Calculated properties

[HSE] tin niobate [#15]: calculated smallest direct gap = 2.808 eV
[r²SCAN] calcium silicon nitride [#122], neutral Si vacancy, simulation box of 64 atoms: calculated widest gap near the Fermi level = 2.241 eV, calculated gap between filled and empty levels = 0.717 eV; vs experiment: undoped CaSiN2 (Pbca): optical gap = 4.5 eV (at an unstated temperature, by diffuse reflectance)
[MS1] Sn4S7Te [Pm], In substituting for Sn (site 2 of 4), 12.5% In (remark: doubtful: the average over energy may be far from the value at the Fermi level itself, and can even change the other way): density of states within about 0.4 eV of the Fermi level = 0.383 states/eV per atom
[HSE12s] Se6VZr2 [#148]: largest spin moment on one atom = 1.873 μB